Simulation summary

PBEsol predicts that GaRhLa2 (Amm2) has a density of 7.664 g/cm³, a mean distance to the nearest neighbour of 2.764 Å, a lattice constant a of 3.946 Å, a lattice constant b of 4.524 Å and a mean distance from the Rh site to its 2 nearest neighbours of 2.606 Å. PBEsol gives CaAuAs (P63mc) a density of 7.981 g/cm³, a mean distance to the nearest neighbour of 2.733 Å, a lattice constant a of 4.385 Å, a lattice constant c of 7.797 Å and a mean distance from the As site to its 10 nearest neighbours of 3.047 Å. r2SCAN gives Cd2Mg2S3Se (Pmm2) a density of 3.751 g/cm³, a mean distance to the nearest neighbour of 2.495 Å, a lattice constant a of 4.133 Å, a lattice constant b of 4.143 Å, a lattice constant c of 11.60 Å and a mean distance from the Mg site to its 4 nearest neighbours of 2.485 Å. HSE06 predicts that calcium carbonate (Ama2) has a density of 2.644 g/cm³, a mean distance to the nearest neighbour of 1.498 Å, a lattice constant a of 8.477 Å, a lattice constant b of 6.499 Å, a lattice constant c of 4.563 Å and a mean distance from the Ca site to its 6 nearest neighbours of 2.393 Å. Experimentally, it has a = 8.491, b = 6.391, c = 4.503 Å (diffraction, on the paper's own axes). Experimentally, CaCO3 (calcite, R-3c) has a density of 2.71 g/cm³ (298 K).